Calculated properties

When Ca2CrPO7 (#8) is calculated with r2SCAN, the lattice constant a is 7.052 Å, the lattice constant b is 9.157 Å and the lattice constant c is 4.785 Å.
We ran r2SCAN on a Ge_In center (site 2 of 3) in In5AlP6 (#25) (site fraction 1/10) and found that its lattice constant a is 4.113 Å, its lattice constant b is 12.38 Å, its lattice constant c is 5.786 Å, its mean distance from the doped site to its 4 nearest neighbours is 2.440 Å and its change in volume per atom is -0.770 %.
When U3O8 (#162) is calculated with PBEsol, the lattice constant a is 6.401 Å, the lattice constant c is 4.131 Å, the density is 9.541 g/cm³, the mean distance to the nearest neighbour is 2.118 Å and the mean distance from U to its 6 nearest neighbours is 2.187 Å. As measured, it has a = 6.815, c = 4.136 Å (diffraction). As measured, U3O8 (Amm2) has a density of 8390 kg/m³, or 8.39 g/cm³.
When Al4PAsSb2 (P3m1) is calculated with r2SCAN, the lattice constant a is 4.144 Å and the lattice constant c is 13.68 Å.
We ran r2SCAN on Na substituting for Hf in YHfIr2 (P4/mmm) (1 in 8) and found that its lattice constant a is 3.222 Å, its lattice constant c is 7.132 Å, its mean distance from the doped site to its 8 nearest neighbours is 2.865 Å and its change in volume per atom is -0.776 %.
We ran r2SCAN on Co substituting for Cu in CaCuSn (P4/nmm) (1 in 8) and found that its lattice constant a is 4.487 Å, its lattice constant c is 6.912 Å, its mean distance from the doped site to its 4 nearest neighbours is 2.644 Å and its change in volume per atom is -0.083 %.
We ran PBEsol on a Ni_Rh center (site 1 of 2) in Rh3Co7 (#187) (16.7% Ni doping) and found that its lattice constant a is 2.556 Å, its lattice constant c is 20.20 Å, its mean distance from the doped site to its 12 nearest neighbours is 2.503 Å and its change in volume per atom is -1.597 %.
When Li substituting for Zn (site 1 of 2) in BeCd3Zn2Te6 (P1) (1 in 4) is calculated with r2SCAN, the lattice constant a is 4.320 Å, the lattice constant b is 7.315 Å, the lattice constant c is 11.82 Å, the mean distance from the doped site to its 4 nearest neighbours is 2.700 Å and the change in volume per atom is -0.065 %.
When Nb6FeAs2 (#189) is calculated with r2SCAN, the lattice constant a is 7.077 Å, the lattice constant c is 3.429 Å, the density is 8.519 g/cm³, the mean distance to the nearest neighbour is 2.606 Å and the shortest distance between two atoms is 2.455 Å.
We ran r2SCAN on LaTa2Ru3 (P4/mmm) and found that its lattice constant a is 3.154 Å, its lattice constant c is 10.81 Å, its density is 12.42 g/cm³, its mean distance to the nearest neighbour is 2.733 Å and its shortest distance between two atoms is 2.615 Å.
We ran r2SCAN on SrIn2N2 (#194) and found that its lattice constant a is 3.510 Å and its lattice constant c is 16.48 Å.
When La2Ni2Ga (#15) is calculated with r2SCAN, the lattice constant a is 9.519 Å, the lattice constant b is 5.558 Å and the lattice constant c is 8.007 Å.
We ran r2SCAN on a Sc_Nb center (site 1 of 2) in triclinic BiNbO4 (site fraction 1/4) and found that its lattice constant a is 5.449 Å, its lattice constant b is 7.670 Å, its lattice constant c is 7.814 Å, its mean distance from the doped site to its 6 nearest neighbours is 2.107 Å and its change in volume per atom is -2.600 %.
When SrCaAuSi3 (#69) is calculated with r2SCAN, the lattice constant a is 8.293 Å, the lattice constant b is 9.061 Å and the lattice constant c is 14.34 Å.
When a C_B center in Mg2TiIr5B2 (#127) (site fraction 1/8) is calculated with r2SCAN, the lattice constant a is 9.467 Å, the lattice constant c is 2.938 Å, the mean distance from the doped site to its 6 nearest neighbours is 2.155 Å and the change in volume per atom is -0.123 %.
We ran PBEsol on an O_S center (next to 4 Sn and 2 Sr) in SrSnS2 (#26) (site fraction 1/16) and found that its lattice constant a is 4.116 Å, its lattice constant b is 4.192 Å, its lattice constant c is 11.69 Å, its mean distance from the doped site to its 6 nearest neighbours is 2.813 Å and its change in volume per atom is -1.629 %.
When a Pb_Ge center in tetragonal Cu2CdGeSe4 (site fraction 1/8) is calculated with r2SCAN, the lattice constant a is 5.791 Å, the lattice constant c is 11.16 Å, the mean distance from the doped site to its 4 nearest neighbours is 2.681 Å and the change in volume per atom is 1.346 %.
We ran r2SCAN on ScIn2AlN4 (#156) and found that its lattice constant a is 3.437 Å and its lattice constant c is 10.96 Å.
When Ti3C2As (#194) is calculated with r2SCAN, the lattice constant a is 3.159 Å and the lattice constant c is 16.92 Å.
When a Cr_Al center in V2AlC MAX phase (#194) (25% Cr doping) is calculated with PBEsol, the lattice constant a is 2.870 Å, the lattice constant c is 12.91 Å, the mean distance from the doped site to its 12 nearest neighbours is 2.754 Å and the change in volume per atom is -2.022 %.
When a (100) thin film of Sc2Ni6Si (~8 Å thick, indexed on the ordered crystal's axes) is calculated with PBEsol, the lattice constant a is 5.018 Å, the lattice constant b is 5.497 Å, the mean distance to the nearest neighbour is 2.325 Å and the height between the outermost atoms is 6.521 Å.
We ran r2SCAN on Y2Au3Si (#25) and found that its lattice constant a is 3.582 Å, its lattice constant b is 4.392 Å, its lattice constant c is 7.982 Å, its density is 10.54 g/cm³, its mean distance to the nearest neighbour is 2.719 Å and its mean distance from Si to its 3 nearest neighbours is 2.481 Å.
We ran r2SCAN on Pt3Ag5 (#166) and found that its lattice constant a is 5.643 Å and its lattice constant c is 14.17 Å.
We ran r2SCAN on a Ca_Sr center in Sr3Ni4Sb4 (#121) (site fraction 1/9) and found that its lattice constant a is 7.950 Å, its lattice constant c is 7.838 Å, its mean distance from the doped site to its 8 nearest neighbours is 3.181 Å and its change in volume per atom is -0.811 %.
When Rh3Co4Ti (#25) is calculated with PBEsol, the lattice constant a is 2.664 Å, the lattice constant b is 4.148 Å, the lattice constant c is 8.823 Å, the density is 10.09 g/cm³, the mean distance to the nearest neighbour is 2.519 Å and the mean distance from Co to its 12 nearest neighbours is 2.570 Å.
When a S_P center in Ti4CP2N (#164) (site fraction 1/8) is calculated with r2SCAN, the lattice constant a is 3.177 Å, the lattice constant c is 11.30 Å, the mean distance from the doped site to its 6 nearest neighbours is 2.502 Å and the change in volume per atom is -0.142 %.
When a vanadium-for-Ir substitution in B2 IrAl (site fraction 1/16) is calculated with r2SCAN, the lattice constant a is 2.997 Å, the mean distance from the doped site to its 8 nearest neighbours is 2.613 Å and the change in volume per atom is 0.377 %.
We ran r2SCAN on Mo substituting for W (next to 8 Nb) in TaNb3W4 (Pmmm) (12.5% Mo) and found that its lattice constant a is 3.227 Å, its lattice constant b is 4.553 Å, its lattice constant c is 9.144 Å, its mean distance from the doped site to its 8 nearest neighbours is 2.794 Å and its change in volume per atom is -0.022 %.
We ran r2SCAN on a Ga_Al center in InAl2 (#164) (site fraction 1/18) and found that its lattice constant a is 3.026 Å, its lattice constant c is 7.380 Å, its mean distance from the doped site to its 12 nearest neighbours is 3.014 Å and its change in volume per atom is 0.435 %.
We ran r2SCAN on a Hg_Ga center (5-fold site) in Ba2Zn4Ga3Ge (#21) (site fraction 1/9) and found that its lattice constant a is 6.372 Å, its lattice constant b is 6.378 Å, its lattice constant c is 10.91 Å, its mean distance from the doped site to its 5 nearest neighbours is 2.845 Å and its change in volume per atom is 1.254 %.
We ran PBEsol on K2ThAu2Te4 (#12) and found that its lattice constant a is 16.77 Å, its lattice constant b is 4.541 Å and its lattice constant c is 8.195 Å.
When AuInBi (#186) is calculated with PBEsol, the lattice constant a is 4.490 Å, the lattice constant c is 8.934 Å, the density is 11.09 g/cm³, the mean distance to the nearest neighbour is 2.841 Å and the shortest distance between two atoms is 2.801 Å.